First-principles data

Mo<sub>10</sub>B<sub>4</sub>AsP (I422) by r2SCAN meta-GGA -> transverse acoustic velocity v<sub>T</sub> in polycrystalline form 3.670 km s⁻¹, θ<sub>D</sub> from elastic constants 525.2 K
Ti4C2AsSe (P-6m2), neutral Se interstitial, 32-atom cell, from the pure elements by DFT (PBEsol) -> defect formation energy 4.68 eV
Ti<sub>3</sub>Co<sub>2</sub>Ga<sub>3</sub> (P31m), neutral Ga-on-Ti antisite (Ga<sub>Ti</sub>), 24 atoms per supercell by DFT (PBEsol) -> average DOS within approximately ±0.4 eV of the Fermi level 0.619 states/eV per atom
BaIrGe<sub>3</sub> (I4mm), substitutional Pb on the Ge site (Pb<sub>Ge</sub>) (4-fold site), 1 of 15 replaced by DFT (PBEsol) -> average DOS within approximately ±0.4 eV of the Fermi level 0.399 states/eV per atom
ordered Ga<sub>0.5</sub>Al<sub>0.5</sub>Sb (P-4m2), neutral Sb-on-Ga antisite (Sb<sub>Ga</sub>) (site 2 of 2), 48-atom host supercell, chemical potentials taken from the elemental phases by DFT-LDA (remark: doubtful: it includes the strain energy of another functional's geometry) -> defect formation energy 1.62 eV
ordered ScAs<sub>0.5</sub>Sb<sub>0.5</sub> (P4/mmm) by PET-OMat-S (machine-learned potential) -> mean atomic volume 23.2 Å^3/atom
AcOH (110) (F-43m), thickness t = 10.3 Å by SCAN -> ionization potential 4.27 eV
SrScP (P4/nmm), (100) surface, 22.9 Å film by HSE06 hybrid DFT -> average DOS within approximately ±0.2 eV of the Fermi level 0.545 states/eV per atom
BiAlO3 (Pcca), (001) surface, 19.6 Å film by WC -> ionization potential 5.45 eV
K<sub>7</sub>NbAs<sub>4</sub> (Pmn2<sub>1</sub>), substitutional Ca on the K site (Ca<sub>K</sub>) (3-fold site), 1 of 14 replaced by DFT (PBEsol) -> substitution energy -0.21 eV
La2Cu8AlIn (Immm) by SevenNet-0 (machine-learned potential) -> mean atomic volume 17.1 Å^3/atom
Sc<sub>4</sub>RuInGa<sub>2</sub> (R-3m), neutral Ru-site vacancy (V<sub>Ru</sub>), 32 atoms per supercell by SCAN+rVV10 -> average DOS within approximately ±0.4 eV of the Fermi level 0.442 states/eV per atom
KZrF<sub>5</sub> (Immm) by DFT (PBEsol) -> mean atomic volume 20.2 Å^3/atom; vs measured: KZrF5 (P-1): volume = 13.64 Å³/atom (293 K, diffraction)
ScInSe<sub>2</sub> (11-20) (R-3m), thickness t = 7.7 Å by TASK -> ionization potential 4.68 eV
La<sub>2</sub>GaAl<sub>2</sub>Si<sub>3</sub> (Pm) by r2SCAN meta-GGA -> ρ<sub>calc</sub> 4.840 g/cm^3, average nearest-neighbor distance ⟨d<sub>NN</sub>⟩ 2.727 Å, β (conventional cell) 119.3 °, average distance between Al and its 6 nearest neighbours 2.663 Å, average distance between Si and its 6 nearest neighbours 2.676 Å
IrCuZnGa (100) (I-4m2), thickness t = 5.7 Å by r2SCAN meta-GGA -> average nearest-neighbor distance ⟨d<sub>NN</sub>⟩ 2.548 Å, slab thickness between the outermost nuclei 4.123 Å, minimum interatomic distance 2.451 Å
ZrRu17 (C2/m), middle pair by PET-OMAD-S (machine-learned potential) -> pair interaction energy (negative = attractive) -0.221 eV
Ir2Cu3Al3 (P3m1), neutral Ir vacancy (next to 4 Al and 7 Cu), 32-atom cell by optB88-vdW -> average DOS within approximately ±0.4 eV of the Fermi level 0.388 states/eV per atom
Nb<sub>2</sub>WTiC<sub>4</sub> (11-20) (R3m), thickness t = 7.7 Å by r²SCAN+D3(BJ) -> average DOS within approximately ±0.2 eV of the Fermi level 0.448 states/eV per atom
Ti<sub>4</sub>SnPN<sub>2</sub> (11-20) (P-6m2), thickness t = 6.2 Å by HSE06 hybrid DFT -> average DOS within approximately ±0.2 eV of the Fermi level 0.334 states/eV per atom
Ta5Mo4Pt (P4/mmm) by PET-OMAD-S (machine-learned potential) -> mean atomic volume 16.4 Å^3/atom
Ba<sub>3</sub>In<sub>2</sub>As<sub>2</sub>P<sub>2</sub> (Cm) by HSE06 hybrid DFT -> formation energy from the elements -0.94 eV atom⁻¹
BaCu<sub>2</sub>Al<sub>3</sub> (Cmcm), neutral Ba-site vacancy (V<sub>Ba</sub>), 24-atom host supercell, chemical potentials taken from the elemental phases by HSE06 hybrid DFT (remark: doubtful: it includes the strain energy of another functional's geometry) -> defect formation energy 2.25 eV
Ru<sub>2</sub>CoNi<sub>2</sub>Al<sub>3</sub> (R3m) by r2SCAN meta-GGA -> average DOS within approximately ±0.2 eV of the Fermi level 0.559 states/eV per atom, spin polarisation of the electronic states near the Fermi level -55.56 %, maximum atom-resolved spin moment 2.167 μ_B
YNiIn (10-10) (P-62m), thickness t = 12.7 Å by EV93 -> work function φ 2.88 eV
ScZrZn<sub>2</sub> (010) (Cmcm), thickness t = 9.3 Å by DFT (PBEsol) -> work function φ 4.00 eV
SrTiNiAs<sub>2</sub> (I-4m2) by HSEsol (remark: doubtful) -> computed electronic band gap 0.46 eV
ScZn<sub>2</sub> (10-10) (P6<sub>3</sub>/mmc), thickness t = 13.5 Å by r²SCAN+rVV10 -> computed electronic band gap 0.00 eV
LiAgC<sub>2</sub> (11-20) (P-6m2), thickness t = 9.4 Å by DFT-LDA -> ionization potential 6.20 eV
Tl<sub>2</sub>PdHgCl<sub>6</sub> (010) (C2/m), thickness t = 10.2 Å by rSCAN (remark: doubtful: it includes the strain energy of another functional's geometry) -> surface energy per unit area 0.18 J m-2
ordered AlP<sub>0.5</sub>As<sub>0.5</sub> (Pca2<sub>1</sub>) by DFT (PBEsol) -> mean atomic volume 19.7 Å^3/atom
rutile (titanium dioxide), substitutional Br on the O site (Br<sub>O</sub>), Br doping level: 6.25% by r2SCAN meta-GGA -> computed largest energy gap near the Fermi level 2.475 eV, computed ε(lowest unoccupied) − ε(highest occupied) 0.000 eV; vs measured: undoped TiO2 (rutile, P42/mnm): band gap = 3.0 eV